Calculated properties

| formula | symmetry | case | experiment | theory | remark | result |
|---|---|---|---|---|---|---|
| BaZnBO3F | No. 174 | +1% biaxial strain in the (11-20) plane | - | HSE06 hybrid DFT | - | calculated smallest direct gap 5.998 eV |
| Zn2Cd4SeTe5 | No. 156 | - | - | BEEF-vdW | - | calculated smallest direct gap 0.387 eV |
| ordered Ga0.25Al0.75N | No. 38 | - | Ga0.25Al0.75N (alloy, P63mc): band gap 5.2 eV (film, doped, 295 K, photoluminescence) | HSE06 hybrid DFT | - | calculated smallest direct gap 4.506 eV |
| FrAu2CuSe2 | C2/m | +2% uniaxial strain along [010] | - | r2SCAN meta-GGA | - | calculated smallest direct gap 1.747 eV |
| β-Ga2O3 | C2/m | +3% biaxial strain in the (010) plane, other dimensions held | unstrained Ga2O3 (β, C2/m): smallest direct gap 4.9 eV (ARPES) | HSE06 hybrid DFT | - | calculated smallest direct gap 3.707 eV; energy relative to the unstrained cell 24.23 meV/atom; mean in-plane stress, positive in tension 11.51 GPa |
| Ba2HgO2Br2 | No. 12 | - | - | DFT (PBEsol) | - | calculated smallest direct gap 3.712 eV |
| Al4S4BrClI2 | P1 | - | - | GW (G0W0@r2SCAN) | - | calculated smallest direct gap 4.074 eV |
| YScIn2N4 | I-4m2 | - | - | MS0 | - | calculated smallest direct gap 1.555 eV |
| LaSc5N6 | No. 164 | - | - | r2SCAN meta-GGA | doubtful: the gap is so narrow that the bands may be crossed or inverted | calculated smallest direct gap 0.752 eV |
| RbScIn2Cl6 | No. 146 | - | - | HSE06 hybrid DFT | - | calculated smallest direct gap 4.324 eV; elastic constant C11 20.10 GPa; elastic constant C12 17.71 GPa; elastic constant C13 9.56 GPa; elastic constant C33 11.23 GPa; elastic constant C44 5.10 GPa |
| Mg3HgO4 | Imm2 | - | - | HSE06 hybrid DFT | - | calculated smallest direct gap 2.492 eV |
| MgTa2O6 | No. 12 | - | MgTa2O6 (P42/mnm): optical gap 4.28 eV (at an unstated temperature, from the absorption edge in transmission, on a single crystal) | HISS+SOC | - | calculated smallest direct gap 7.049 eV |
| Ga6P2As3Sb | No. 156 | - | - | HSE06 hybrid DFT | - | calculated smallest direct gap 0.359 eV |
| Cu3TaS3Te | R3m | +1.12% shear strain between [0001] and [1-100] | - | DD-RSH-CAM | - | calculated smallest direct gap 3.592 eV |
| BAl3P3As | No. 156 | - | - | mTASK | - | calculated smallest direct gap 1.312 eV |
| Al3AsSb2 | No. 119 | -1.5% uniaxial strain along [001] | - | RS-DDH | - | calculated smallest direct gap 1.436 eV |
| MgZnO2 | P-3m1 | -0.5% uniaxial strain along [0001] | MgZnO2 (alloy, P63mc): band gap 4.5 eV (film) | HSE06 hybrid DFT | - | calculated smallest direct gap 3.752 eV |
| YNbO4 | No. 141 | +3% shear strain between [100] and [001] | unstrained YNbO4 (C2/c): optical gap 4.3 eV (luminescence excitation spectrum) | HSE06 hybrid DFT | - | calculated smallest direct gap 5.647 eV |
| 3R-MoTe2 | - | - | MoTe2 (P63/mmc): smallest direct gap 1.06 eV (spectroscopic ellipsometry) | B3LYP | - | calculated smallest direct gap 1.945 eV |
| CsLiHgTe2 | I-4m2 | - | - | DD-r2SCANH | - | calculated smallest direct gap 1.707 eV |
| N4S5 | No. 4 | - | - | vdW-DF-C09 | - | calculated smallest direct gap 0.844 eV |
| C3Si | No. 51 | - | - | r2SCAN+SOC | - | calculated smallest direct gap 0.974 eV |
| Ruddlesden-Popper Ba2ZrO4 | I4/mmm | +2% uniaxial strain along [100] | - | HSE06 hybrid DFT | - | calculated smallest direct gap 4.689 eV |
| ordered Mg0.25Cd0.75Te | No. 156 | on the lattice of MgZn3Te4 | - | evGW0@r2SCAN | - | calculated smallest direct gap 2.702 eV |
| Rb2NaInI4 | No. 10 | - | - | r2SCAN meta-GGA | - | calculated smallest direct gap 3.236 eV |
| AlBN2 | No. 31 | -1.5% biaxial strain in the (001) plane | - | DFT (PBEsol) | - | calculated smallest direct gap 4.665 eV |
| RbBeCl3 | No. 36 | +0.8% uniaxial strain along [001] | - | HISS | - | calculated smallest direct gap 7.483 eV |
| LiScSn2O6 | No. 146 | on the lattice of LiAlSn2O6 | - | ωB97X | - | calculated smallest direct gap 10.07 eV |
| LaTaSe4 | No. 36 | - | - | HSE06 hybrid DFT | - | calculated smallest direct gap 0.578 eV |
| MoS2 | No. 187 | - | - | revPBE0 | - | calculated smallest direct gap 2.840 eV |
| orthorhombic CsPbBr3 | Pnma | +0.8% uniaxial strain along [001] | - | HISS | - | calculated smallest direct gap 4.169 eV |
| zircon-type BTaO4 | - | - | - | DFT (PBEsol) | - | calculated smallest direct gap 3.592 eV |